Calculated properties

Crystal	Space group	Functional	Calculated smallest direct gap [eV]	measured
GaN	-	DFT-LDA	2.198	band gap 3.4 eV (hexagonal)
NaAgClBr	R3m	AM05	2.328	-
Ge$_3$Si$_3$N$_8$	Pm	HSEsol	4.665	-
fluorite CaF$_2$	-	MS2	7.862	smallest direct gap 12.1 eV (far-UV reflectance)